Computed values

At the WC level, O2Te in #43 (uniaxial strain ∥ [010]: -1%) (remark: doubtful: the k-points may have missed a band edge, or a crossing of bands) shows a calculated direct gap Eg,dir of 3.814 eV. As measured, unstrained O2Te (alpha-O2Te (paratellurite), P41212) has a smallest direct gap of 3.79 eV (powder, diffuse reflectance spectroscopy).

At the DFT-HSE06 level, 2H-AlP (+1.6% biaxial strain parallel to (0001), zero out-of-plane strain) shows a calculated direct gap Eg,dir of 3.004 eV. In experiments on unstrained AlP (F-43m), the smallest direct gap is 3.62 eV (experimental value from Madelung's handbook).